Computed values

r2SCAN+D3 predicts that I (space group Immm) has a volume per atom of 41.3 Å³ per atom. When I (Cmce) is measured, the volume is 41.15 Å³/atom (100 K, diffraction).
PBEsol predicts that gudmundite (FeSbS) has a volume per atom of 16.0 Å³ per atom. Experiment gives it a volume of 16.59 Å³/atom (diffraction).
r2SCAN+rVV10 gives NdC4SeF (space group P1) (remark: 4f levels left out) a theoretical energy gap of 0.28 eV.
r²SCAN gives Sc3Cr2Si3 (space group Cmcm) a maximum atomic magnetic moment μ_max of 2.86 μ_B, a spontaneous magnetization of 0.00 T, an unsigned degree of spin polarisation at EF of 0.0 % and an energy advantage of parallel spin alignment over the best alternative arrangement of -96 meV per magnetic atom.
HSEsol predicts that Li2HgCl4 (space group I-4) has a theoretical smallest valence-to-conduction band separation at the same k-point of 4.41 eV, a density ρ of 3.44 g cm⁻³ and an energy above the lowest-energy combination of other phases of 33 meV per atom.
r2SCAN+U gives Sr2CoIrO6 (space group C2/m) a maximum atomic magnetic moment μ_max of 2.62 μ_B, a spontaneous magnetization of 0.00 T, an unsigned degree of spin polarisation at EF of 0.0 % and an energy advantage of parallel spin alignment over the best alternative arrangement of -9 meV per magnetic atom.
r2SCAN+rVV10 predicts that Rh3Te3BrCl2 (space group C2/m) has a volume per atom of 24.0 Å³ per atom.
r²SCAN predicts that CsRb2HfF7 (space group P4/mbm) has a heat of formation of -3.54 eV atom⁻¹.
r²SCAN predicts that CdB6O10 (space group C2) has a heat of formation of -2.39 eV atom⁻¹.
r2SCAN+rVV10 gives BiI3 (space group P6_3/mcm) a net spin moment of 0.00 μB per atom.
r2SCAN+rVV10 predicts that SnGeTe2 (space group R-3m) has a theoretical energy gap of 0.19 eV.
r²SCAN gives Hg2Pd3VSe6 (space group P-3m1) a heat of formation of -0.46 eV atom⁻¹.
r2SCAN+U gives BaNi2F6 (space group P-31m) a heat of formation of -2.93 eV atom⁻¹.
r²SCAN gives LuRuO4 (space group P21/c) a net spin moment of 0.00 μB per atom.
r²SCAN predicts that PtAu2In4Al2 (space group P-3m1) has a heat of formation of -0.46 eV atom⁻¹.
r²SCAN gives LuZnAlGe2 (space group P3m1) a heat of formation of -0.45 eV atom⁻¹.
r2SCAN+rVV10 predicts that Mg3CdTe4 (space group P-4m2) has a density ρ of 4.29 g cm⁻³, an energy above the lowest-energy combination of other phases of 0 meV per atom and a cohesive energy (E_coh) of 3.00 eV atom⁻¹.
r²SCAN gives Sr6MgPdHg2 (space group Immm) a heat of formation of -0.35 eV atom⁻¹.
r²SCAN gives CaPtAl (space group Pnma) a density ρ of 7.29 g cm⁻³, a cohesive energy (E_coh) of 4.82 eV atom⁻¹ and a N(EF) of 0.421 per eV per atom.
r2SCAN+rVV10 predicts that SrIn2As2 (space group P6_3/mmc) has a net spin moment of 0.00 μB per atom.
r²SCAN predicts that ScTiB4 (space group P6/mmm) has a density ρ of 4.07 g cm⁻³, an energy above the lowest-energy combination of other phases of 2 meV per atom, a cohesive energy (E_coh) of 6.59 eV atom⁻¹ and a N(EF) of 0.24 per eV per atom.
AFQMC on cohesion (with the RPA's size correction) gives cubic perovskite CsCdCl3 an AFQMC cohesive energy of 2.99 eV atom⁻¹ and a relative correlation contribution to the cohesive energy of 29 %.
r²SCAN predicts that Li10CuO4(O2)2 (space group P1) has a net spin moment of 0.00 μB per atom.
r2SCAN+rVV10 gives GaSiSe (space group R-3m) a density ρ of 4.22 g cm⁻³, an energy above the lowest-energy combination of other phases of 4 meV per atom and a cohesive energy (E_coh) of 3.96 eV atom⁻¹.